DFT results

## Cd8 Hg7 Ru1 S8 Se8 in P1, #1
r2SCAN+rVV10 results
calculated band gap: 0.06 eV

## As3 In5 Se3 in Cm, #8, elements: metals
r2SCAN results
remark: another defect is cheaper
energy of the cheapest swap of two unlike atoms: 2.66 eV

## Ru1 Sc1 Sn1 in I4/mmm, #139
r2SCAN results
density: 7.20 g/cm³
energy above competing phases: -69 meV/atom
cohesive energy: 5.19 eV/atom
states at Fermi level: 0.27 per eV per atom

## Te1 Zr2 in P63/mmc, #194
r2SCAN results
shear modulus: 55 GPa
Young's modulus: 138 GPa

## O9 V2 Zn4 in P21, #4, Ag incorporated on the Zn sublattice
r2SCAN, against HSE06's band edges results
defect's donor level, below the conduction-band bottom: 2.99 eV
defect's acceptor level, above the valence-band top: 1.79 eV
defect's deepest level, from the nearer band edge: 1.79 eV
peak of the defect's emission: 1.42 eV
defect's classical barrier to capture: 0.65 eV

## Gd1 Te6 U1 in Amm2, #38
HSE06 results
calculated band gap: 0.00 eV

## rhombohedral Bi2Se3 in R-3m, no spin
r2SCAN+D4 results
formation energy: -0.44 eV per atom
measured: Bi2Se3 (R-3m): formation enthalpy -33.9 kcal/mol, or -0.294 eV/atom (298 K, free-energy function of solid estimated, Knudsen effusion)

## Ag8 Bi7 F32 Ga1 in C2/m, #12
r2SCAN0 results
formation energy: -2.18 eV per atom

## LuZnFeO4 in R3m
r2SCAN+U results
largest atomic moment: 3.86 μB
magnetisation: 0.00 T
lead of parallel spins over the best other order: -178 meV per magnetic atom

## Fe8 Ni1 in R-3, #148
r2SCAN results
shear modulus: 75 GPa
Young's modulus: 199 GPa

## Ti5CuSn3 in P63/mcm, (10-10) surface
r2SCAN results
adsorption energy of H by r2SCAN: -1.16 eV

## brannerite-type CdV2O6(10-1) slab
r2SCAN+rVV10 results
surface energy: 0.67 J/m²

## Ge1 Si1 Ti1 in Fdd2, #43
r2SCAN results
mean energy of a set of vacancies: 1.89 eV

## Hf2 Ni1 Si2 in C2/m, #12
r2SCAN results
bulk modulus: 176 GPa

## Sb1 Se1 Te1 in C2/m, #12
r2SCAN+D4 results
formation energy: -0.15 eV per atom

## O4 Ti3 in I4/mmm, #139
PBEsol results
net magnetic moment: 0.00 μB per atom

## CrGa2 in I4/mmm, (001) surface, slab: large
RPBE results
adsorption energy of H by RPBE: 0.06 eV
adsorption energy of OH by RPBE: -0.125 eV
adsorption energy of H less that of OH by RPBE: 0.18 eV

## trigonal Te
r2SCAN+rVV10 results
density: 6.19 g/cm³
energy above competing phases: -2 meV/atom
cohesive energy: 2.51 eV/atom
measured: density 6.25 g/cm³ (hexagonal-rhombohedral), cohesive energy 46 kcal/mol, or 1.99 eV per atom (298 K)

## C1 N4 Si2 in Aea2, #41
r2SCAN results
density: 2.24 g/cm³
energy above competing phases: 84 meV/atom
cohesive energy: 5.92 eV/atom

## Sr2AgIn3 in Cm, (11-2) surface
r2SCAN results
remark: perhaps lowered by a distortion
surface energy: 0.67 J/m²

## B2 Ru3 Tm1(10-10) slab in P6/mmm, #191
RPBE results
adsorption energy of whole N2 in RPBE: -1.12 eV

## NaAgTe in Pnma
r2SCAN+rVV10 results
shear modulus: 17 GPa
Young's modulus: 45 GPa

## cubic double perovskite Pb2MgWO6
r2SCAN results
volume: 12.7 Å³ per atom
measured: Pb2MgWO6 (Pnma): volume 12.90 Å³/atom (diffraction)

## CdGa2SnAs4 in I-4
r2SCAN results
formation energy: -0.31 eV per atom

## Ag1 Al1 Se1 Te1 in I212121, #24
a fit to the RPA's screening (on r2SCAN's bands) results
inverse range of the screening: 1.19 Å⁻¹

## YTiNi in P4/nmm
r2SCAN results
bulk modulus: 94 GPa

## O1 Tl2 in R-3m, #166
optB86b-vdW results
volume: 23.2 Å³ per atom
measured: volume 22.51 Å³/atom (diffraction)

## Se1 Si1 in Cmc21, #36
G0W0@r2SCAN (with r2SCAN's spin-orbit coupling added) results
calculated least direct gap by G0W0 with spin-orbit coupling: 1.45 eV
calculated excess of the least direct gap over the band gap by G0W0 with spin-orbit coupling: 0.09 eV

## tetragonal perovskite SrHfO3, F incorporated on the O sublattice
a hydrogen-like model (on r2SCAN+rVV10's band mass) results
remark: a hydrogen-like estimate
defect's deepest level by HSE06, from the nearer band edge: 0.01 eV
dopant donor level below the conduction-band bottom, by HSE06: 0.01 eV

## Fe5 Ga2 Si1(114) slab in I4/mmm, #139, slab: large
RPBE results
adsorption energy of C by RPBE: 2.19 eV
adsorption energy of O by RPBE: -0.22 eV
adsorption energy of C less that of O by RPBE: 2.41 eV

## rock-salt ScAs
r2SCAN results
bulk modulus: 92 GPa

## Ga7Ti32N24S in P-6m2, no spin
r2SCAN results
formation energy: -1.64 eV per atom